DFT results

* Zn3PbSSe3 (space group No. 25), on the lattice of PbCd3SSe3: PBEsol min. optical phonon freq. at Γ (imag. as negative) -66.37 1/cm
* orthorhombic InLaO3, -2.25% uniaxial strain along [100]: HSE06 average volume per atom 13.9 Å³/atom [observed: unstrained InLaO3 (Pnma): volume = 13.97 Å³/atom (295 K, diffraction)]
* Pt2S3Se (space group No. 6): HSE06 (remark: doubtful: it includes the strain energy of another functional's geometry) enthalpy of formation -0.45 eV atom⁻¹
* MoB (space group I41/amd), +1.6% biaxial strain in the (100) plane, other dimensions held: r2SCAN (remark: without LO-TO splitting) highest phonon wavenumber at q = 0 (without LO–TO splitting) 653 1/cm